DFT results

compound, symmetry, case, functional, remark, result, measured
CN₂Nb₃, "C2/m, no. 12", "under biaxial strain of -2.25% in the (001) plane, other dimensions fixed", DFT (PBE), -, "density of states within about 0.4 eV of the Fermi level 0.408 states/eV per atom; energy relative to the unstrained cell 26.69 meV/atom; mean in-plane stress, positive in tension -18.26 GPa", -
ZrGe2SiSe8, C2/m, -, DFT (PBEsol), -, density of states within about 0.4 eV of the Fermi level 0.344 states/eV per atom, -
C₅Ti₈, "R-3m, no. 166", under biaxial strain of -0.5% in the (11-20) plane, r2SCAN+D3(BJ)-ATM, -, "density of states within about 0.4 eV of the Fermi level 0.466 states/eV per atom; energy relative to the unstrained cell 0.755 meV/atom; mean in-plane stress, positive in tension -2.042 GPa", -
MoReTe₈W₂, "Pmm2, no. 25", -, LAK, -, density of states within about 0.4 eV of the Fermi level 0.207 states/eV per atom, -
AlCo₆Ir₂Ta₃, "Cm, no. 8", -, vdW-DF-C09, -, density of states within about 0.4 eV of the Fermi level 1.124 states/eV per atom, -
MoNbPt₄Si₆, "Pm, no. 6", "ε = -1.5% along [010], all other strain components zero", DFT (PBE), -, "density of states within about 0.4 eV of the Fermi level 0.230 states/eV per atom; energy relative to the unstrained cell 3.084 meV/atom; uniaxial stress, positive in tension -4.426 GPa", -
SnMoS4, Imma, at 1.5 GPa, RPBE, -, density of states within about 0.4 eV of the Fermi level 0.499 states/eV per atom, -
NaO₂V, "C2/m, no. 12", under biaxial strain of -0.5% in the (001) plane, DFT (PBEsol), -, "density of states within about 0.4 eV of the Fermi level 0.540 states/eV per atom; largest spin moment on one atom 1.460 μB; energy relative to the unstrained cell 0.519 meV/atom; mean in-plane stress, positive in tension -1.338 GPa", "unstrained NaO2V (C2/m): ordered moment = 0.98 μB (powder, for V)"
ordered NbS₁.₅Se₀.₂₅Te₀.₂₅, "P3m1, no. 156", -, PBE+D3(BJ), doubtful, density of states within about 0.4 eV of the Fermi level 0.731 states/eV per atom, -
NbW2TiO8, Cmmm, -, DFT (PBE), -, density of states within about 0.4 eV of the Fermi level 0.422 states/eV per atom, -
In4Al2N3Sb3, Cm, -, DFT (PBE), doubtful, density of states within about 0.4 eV of the Fermi level 0.250 states/eV per atom, -
Al₄Co₃Ni₄, "P3m1, no. 156", -, DFT-LDA, -, density of states within about 0.4 eV of the Fermi level 0.980 states/eV per atom, -
NiO, -, "2D form, using the CuO cell parameters", WC, -, density of states within about 0.4 eV of the Fermi level 0.863 states/eV per atom; spin polarisation near the Fermi level -46.00 %; largest spin moment on one atom 0.921 μB, -
stage-2 C₁₂Li, -, -, r2SCAN meta-GGA, -, density of states within about 0.4 eV of the Fermi level 0.122 states/eV per atom, -
NbSe₄V, "P2₁/c, no. 14", alternating spin-up and spin-down (001) planes, DFT (PBEsol), -, density of states within about 0.4 eV of the Fermi level 0.727 states/eV per atom; largest spin moment on one atom 0.816 μB; energy relative to the ferromagnetic start 53.01 meV per V atom, -
ordered Ta₀.₅Nb₀.₅N, "P-6, no. 174", under biaxial strain of -1.6% in the (0001) plane, DFT (PBEsol), -, "density of states within about 0.4 eV of the Fermi level 0.126 states/eV per atom; energy relative to the unstrained cell 12.29 meV/atom; mean in-plane stress, positive in tension -10.85 GPa", -
β-Sn, I41/amd, -, r2SCAN meta-GGA, -, density of states within about 0.4 eV of the Fermi level 0.446 states/eV per atom, -
CoP₃ skutterudite, -, "under biaxial strain of +1.5% in the (111) plane, other dimensions fixed", DFT (PBE), doubtful, density of states within about 0.4 eV of the Fermi level 0.053 states/eV per atom, -
MoWO5, Cmmm, -, DFT (PBE), -, density of states within about 0.4 eV of the Fermi level 0.347 states/eV per atom, -
Mo, "I4/mmm, no. 139", -, r2SCAN meta-GGA, -, density of states within about 0.4 eV of the Fermi level 0.817 states/eV per atom; highest zone-centre vibration of the computed cell 279.6 cm⁻¹, -
NbSe₅Ta, "P2/m, no. 10", -, DFT (PBEsol), -, density of states within about 0.4 eV of the Fermi level 0.627 states/eV per atom, -
Nb3HfO8, Cmmm, -, r2SCAN meta-GGA, -, density of states within about 0.4 eV of the Fermi level 0.463 states/eV per atom, -
In₂Pt₃, "P6₃/mmc, no. 194", "ε = -2.25% along [0001], all other strain components zero", LAK, doubtful, density of states within about 0.4 eV of the Fermi level 0.209 states/eV per atom, -
MgTi4O8, R-3m, -, DFT (PBEsol), -, density of states within about 0.4 eV of the Fermi level 0.332 states/eV per atom, -